compound; space group; system; expt.; functional; remark; result
SmNiGa; P-62m, #189; -; -; DFT-r2SCAN; -; "calculated density 8.44 g/cm3; signed distance to the hull of all other phases (positive above) 22 meV atom⁻¹; density of states at the Fermi energy 0.79 per eV per atom"
Y3AuO; Cmcm; (001) surface; -; r2SCAN+rVV10; -; workfunction 2.89 eV
Ag2CdSnTe2Se2; Fmm2; -; -; r2SCAN+rVV10; -; compression modulus 47 GPa
CuGeAsTe; R3m, #160; (10-14) surface plane; -; DFT-r2SCAN; -; E_surf 0.46 J m⁻²
CuHg2GaS4; I-42m, #121; -; -; DFT-r2SCAN; -; magnetization M 0.00 μB per atom
Y2ZrN3; I4/mmm, #139; -; -; DFT-r2SCAN; -; volume 13.7 Å³ per atom
Na2Sr3P4; P2_1/c, #14; -; -; AMSET without the carriers' screening of phonons (r2SCAN's bands fitted to HSE06's, with spin-orbit coupling); -; "AMSET hole drift mobility at T = 600 K 3 cm2/V·s; AMSET power factor S²σ at optimal hole doping at 600 K 2.6 μW/(cm K²); thermoelectric power from AMSET for 10¹⁹ holes/cm³ at 600 K 429 μV/K; peak p-type ZT at 600 K with an assumed lattice thermal conductivity 0.15; AMSET hole mobility along the second-best axis at 600 K 5 cm2/V·s; inverse hole lifetime due to polar phonons in the impurity-free crystal at 600 K 364.4 per ps"
Ga3O3N; R-3m; (01-12) surface; -; r2SCAN+rVV10; may be polar; E_surf 2.03 J m⁻²
Hf2CO; R-3m, #166; -; -; DFT-r2SCAN; -; magnetization M 0.00 μB per atom
CaSmGa2Al2; Imm2, #44; -; -; DFT-r2SCAN; -; formation energy from the elements -0.52 eV/atom
Ti6O; P-31m, #162; -; volume = 15.43 Å³/atom (diffraction); DFT-r2SCAN; -; volume 15.2 Å³ per atom
YAgIn2; Cmcm, #63; -; -; DFT-r2SCAN; -; magnetization M 0.00 μB per atom
Ra5Ta4O15; P-3m1, #164; (01-12) surface plane; -; DFT-r2SCAN; -; E_surf 0.83 J m⁻²
SrZnOTe; P63mc; -; -; DD-r2SCANH with spin-orbit coupling; -; theoretical energy gap 3.20 eV
Cu5Au6In; P2/m; -; -; r2SCAN, with independent particles; -; "optical constant k of the film at 193 nm 1.53; n (film, λ = 193 nm) 1.45"
NdSb3Te6; R-3m, #166; -; -; HSE06+D3; 4f moments left out; magnetization M 0.00 μB per atom